Computed values

formula  symmetry  system  method  remark  result  experiment
GeBiSbSe4  I-4m2  under 8 GPa  PBEsol  -  dilatation ΔV/V -10.47 %  -
ordered Sn0.375Si0.625  Amm2  -  GFN1-xTB (tight binding)  -  atomic volume 24.8 Å³ per atom  -
inverse Heusler Ti2CoSi  -  (001) biaxial strain, ε_∥ = +2%, ε_⊥ = 0  LDA  -  maximum site-projected spin moment 1.246 μ_B; strain energy per atom 12.16 meV per atom; average in-plane stress (tensile positive) 7.305 GPa  -
VMoAs2  P3m1  -  LAK  -  DOS near E_F (about ±0.2 eV) 0.601 states/eV per atom  -
SnSSe  C2/m  -  r2SCAN+rVV10  -  calculated bandgap 1.23 eV  SnSSe (alloy, P-3m1): band gap = 1.59 eV (nanostructure, diffuse reflectance)
ZnSnP2  Pmn2_1  -  PW91  doubtful: it includes the strain energy of another functional's geometry  relative energy E_rel (reference: I-42d ordering) 51.19 meV per atom  -
GaSc4N5  I4/m  -  PBEsol  -  m_h* (harmonic average over directions) 0.384 mₑ; isotropic shear modulus μ (Hill approximation) 141.3 GPa; Hill-averaged Young's modulus 346.7 GPa; elastic tensor component C11 381.0 GPa; elastic tensor component C12 132.7 GPa  -
CsNaMnH6  F-43m  -  PET-OMat-S+D3(BJ) (machine-learned potential)  without LO-TO splitting  highest phonon wavenumber at q = 0 (without LO–TO splitting) 1715 cm-1  -
MgCu2O4  I4_1/amd  -  MACE-MPA-0 (machine-learned potential)  -  E − E(I41/a) 10.15 meV per atom  -
Ga2S2Se  P-3m1  under 1.5 GPa  PBE+D3(BJ)  -  DOS near E_F (about ±0.2 eV) 0.414 states/eV per atom  -
m-HfO2  -  ε_biax = +3% in the (001) plane  PBE  -  atomic volume 12.1 Å³ per atom  unstrained HfO2 (P21/c): volume = 11.53 Å³/atom (diffraction)
theta-TaN  P-6m2  +1.2% biaxial strain in the (0001) plane  PBE  without LO-TO splitting  highest phonon wavenumber at q = 0 (without LO–TO splitting) 524 cm-1  -